Crystal, Space group, Functional, Remark, Formation energy per atom [eV/atom], lab value
trigonal TiHf2Se4Te2, P3m1, rev-vdW-DF2, -, -1.08, -
tetragonal PbCu2MgTe4, I-4, PBEsol, doubtful: it includes the strain energy of another functional's geometry, -0.21, -
hexagonal ZnPbS2, P-6m2, PBE, doubtful: it includes the strain energy of another functional's geometry, -0.30, -
rhombohedral In3Mn14Sr2, R-3, PBE, -, 0.34, -
InAlPSb, Pmm2, SevenNet-l3i5 (machine-learned potential), -, -0.26, -
orthorhombic Ga4Pt, Ccce, PET-MAD-S 1.6 (machine-learned potential), doubtful: it relaxed to a cell whose proportions differ from the given one's by over 8%, -0.33, -
willemite-II Si3N4, I-43d, WC, -, -1.08, "Si3N4 (P63): formation enthalpy = -828 kJ/mol, or -1.226 eV/atom (powder, 298.15 K, fluorine combustion calorimetry)"
orthorhombic ZnPbSSe, Pmm2, MACE-MPA-0 (machine-learned potential), -, -0.50, -
Al2NP, P3m1, PBEsol+D3(BJ), -, -0.77, -
orthorhombic Ti2SiGe, Pmmm, PBE, -, -0.48, -
monoclinic ZrO2, C2/m, PBE, -, -3.37, "ZrO2 (phase not stated): formation enthalpy = -1086 kJ/mol (298 K, nonstoichiometric compound)"
trigonal MoW3S7Se, P3m1, optB88-vdW, doubtful: it includes the strain energy of another functional's geometry, -0.98, -
orthorhombic Ti2AlLiO6, Pmm2, PBE, -, -2.73, -
tetragonal TiSnSr2O6, I4/m, MACE-MPA-0+D3(BJ) (machine-learned potential), -, -2.95, -
YSc2AlN4, P2/m, PET-MAD-S 1.6+D3(BJ) (machine-learned potential), -, -1.87, -
Zn2HgS3, P3m1, PBE, doubtful: it includes the strain energy of another functional's geometry, -0.53, -